Calculated properties

When tetragonal AuCsCl3 perovskite (on the r2SCAN+rVV10 structure) is calculated with DD-r²SCANH with spin-orbit coupling, the theoretical bandgap energy is 0.93 eV. As measured, AuLaSb2 (P4/nmm) has a = 4.436, c = 10.432 Å (diffraction). When AuLaSb2 [P4/nmm] is calculated with PBE0, the unit-cell edge length a is 4.417 Å and the lattice parameter c is 10.710 Å. In the lab, BaF2 (Fm-3m) shows a bulk modulus of 56.82 GPa (298 K, isothermal). We ran PET-OMat, Reuss's bound at 300 K, on a structure that the potential relaxed and DFT didn't on cubic BaF2 [Fm-3m] and found that its bulk modulus is 48 GPa. In experiments on HgCl (I4/mmm), a = 4.478, c = 10.91 Å (calomel, tetragonal). When calomel (dimercury dichloride) is calculated with vdW-DF-cx, the unit-cell edge length a is 4.439 Å and the lattice parameter c is 10.987 Å. We ran SCAN on AuI [P42/ncm] and found that its theoretical bandgap energy is 1.71 eV. We ran RPBE on O3-VLiO2 and found that its formation energy is -2.10 eV/atom. Experimentally, CsH (Fm-3m) has a bulk modulus of 8 GPa (powder, high-pressure X-ray diffraction). We ran B3LYP on NaCl-type caesium hydride and found that its bulk modulus is 9 GPa. Experimentally, Pb4V2O21Se6 (Fdd2) has a volume of 15.07 Å³/atom (296 K, diffraction). When Pb4V2O21Se6 [Fdd2] is calculated with rev-vdW-DF2, the volume per atom is 15.1 Å^3/atom. In experiments on LiB3O5 (Pna21), the formation enthalpy is -2335.9 kJ/mol (orthorhombic, 298 K). When LBO (LBO) is calculated with MACE-MPA-0 (a learned potential that was trained on PBE), at its own relaxed structure and not DFT's, the formation energy is -2.38 eV/atom. When CdF2 (Fm-3m) is measured, the C44 is 21.8 GPa (cubic). We ran r²SCANh on fluorite CdF2 [Fm-3m] and found that its C33 is 195 GPa, its C44 is 24.7 GPa and its C66 is 24.7 GPa. In experiments on Bi2Rb (Fd-3m), the Debye temperature is 127 K (single crystal, calorimetric, low-temperature specific heat). When Bi2Rb [Fd-3m] is calculated with hybrid DFT (HSE06), the characteristic Debye temperature Θ is 114 K. Experiment gives HgIn2Se4 (I-4) a = 5.764, c = 11.8 Å (defect chalcopyrite, 298 K). When defect chalcopyrite mercury indium selenide is calculated with r²SCAN+D4, the unit-cell edge length a is 5.902 Å and the lattice parameter c is 11.603 Å. When YB6 [Pm-3m] is calculated with optB86b-vdW, the C33 is 455 GPa, the C44 is 31.1 GPa and the C66 is 31.1 GPa. When FeBaSi4O10 [P4/ncc] is calculated with DFT-LDA, the C33 is 98.5 GPa, the C44 is 20.6 GPa and the C66 is 44.6 GPa. When NbSi2 (P6222) is measured, the formation enthalpy is -161.1 kJ/mol, or -0.5566 eV/atom (powder, 298 K, direct synthesis calorimetry). When hexagonal niobium disilicide is calculated with revPBE, the formation energy is -0.54 eV/atom. When Rh2Ho [Fd-3m] is calculated with hybrid DFT (HSE06), the formation energy is -0.88 eV/atom. As measured, Be (P63/mmc) has a bulk modulus of 119 GPa (isothermal). We ran PET-MAD, Reuss's bound at 300 K, on a structure that the potential relaxed and DFT didn't on beryllium [P63/mmc] and found that its bulk modulus is 114 GPa. When Ta2Mg4O9 (P-3c1) is measured, a = 5.165, c = 14.046 Å (diffraction). We ran SCAN on corundum-type Ta2Mg4O9 and found that its unit-cell edge length a is 5.135 Å and its lattice parameter c is 13.973 Å. In the lab, Fe4LaSb12 (Im-3) shows a bulk modulus of 88.9 GPa (polycrystal, experimental value quoted from Recknagel et al.). We ran AM05 on filled skutterudite Fe4LaSb12 and found that its bulk modulus is 98 GPa. In experiments on SmK3As2S8 (C2/c), the band gap is 2.2 eV (UV/vis/NIR spectroscopy). We ran B3LYP on SmK3As2S8 [C2/c] (on the r2SCAN+rVV10 structure) (remark: 4f levels left out) and found that its theoretical bandgap energy is 3.07 eV. In the lab, BiVO4 (phase not stated) shows a refractive index of 2.45 (single crystal, at 670 nm, mean refractive index). We ran r²SCAN+D3 on tetragonal scheelite bismuth orthovanadate (remark: of the electrons alone, at long wavelengths) and found that its optical index n is 2.55 and its Δn is 0.203. When ulexite (NaCaB5O6(OH)6·5H2O) is calculated with revTPSS, the formation energy is -1.54 eV/atom. In experiments on Ni3Fe (Pm-3m), a = 3.555 Å (L1_2). We ran MS2 on L12 Ni3Fe [Pm-3m] and found that its unit-cell edge length a is 3.500 Å. When ferrous bromide [P-3m1] is calculated with HSE06+D3 (remark: D3 may have made this false), the theoretical bandgap energy is 3.42 eV. We ran PBE+U on siderite (FeCO3) [R-3c] (remark: in its own antiferromagnetic order) and found that its total magnetic moment per atom is 0.00 μB per atom. When CdCr2Se4 (Fd-3m) is measured, the saturation moment per atom is 0.8443 μB (single crystal, 4.5 K, dc saturation magnetization at 60 kOe). When spinel CdCr2Se4 [Fd-3m] is calculated with BEEF-vdW, the total magnetic moment per atom is 0.86 μB per atom. Experimentally, Ir2EuSi2 (I4/mmm) has a Debye temperature of 270 K (single crystal, calorimetric, low-temperature specific heat). When Ir2EuSi2 [I4/mmm] is calculated with DFT (r2SCAN), the vL is 4.98 km s⁻¹, the shear sound velocity is 3.03 km s⁻¹ and the characteristic Debye temperature Θ is 385 K. We ran vdW-DF2 on ThCr2Si2-type Pd2BaAs2 [I4/mmm] and found that its formation energy is -0.69 eV/atom. Measurements on CuWO4 (P-1) find a = 4.709, b = 5.845, c = 4.884 Å (triclinic cuproscheelite, powder x-ray diffraction, on the paper's own axes). We ran PBE+D3 on triclinic copper(II) tungstate [P-1] and found that its unit-cell edge length a is 4.734 Å, its unit-cell edge length b is 4.899 Å, its lattice parameter c is 5.939 Å, its interaxial angle alpha is 87.56 deg, its unit cell parameter beta is 81.73 deg and its lattice angle γ is 86.86 deg. Measurements on LiAlPO5H (P-1) find a refractive index of 1.613 (montebrasite, at 589 nm, least principal value). We ran revPBE+D3 on LiAlPO5H [P-1] (remark: of the electrons alone, at long wavelengths) and found that its optical index n is 1.66 and its Δn is 0.0330. Measurements on HfGeO4 (I41/a) find a = 4.85, c = 10.5 Å (scheelite). When scheelite hafnium germanate is calculated with rVV10, the unit-cell edge length a is 4.924 Å and the lattice parameter c is 10.664 Å. As measured, TlI (Pm-3m) has a zone-centre TO phonon of 52 cm⁻¹ (CsCl type). When CsCl-type TlI [Pm-3m] is calculated with PBE0 (remark: too near zero to be told from an imaginary frequency; without LO-TO splitting), the highest Γ-point phonon frequency is 20 cm-1.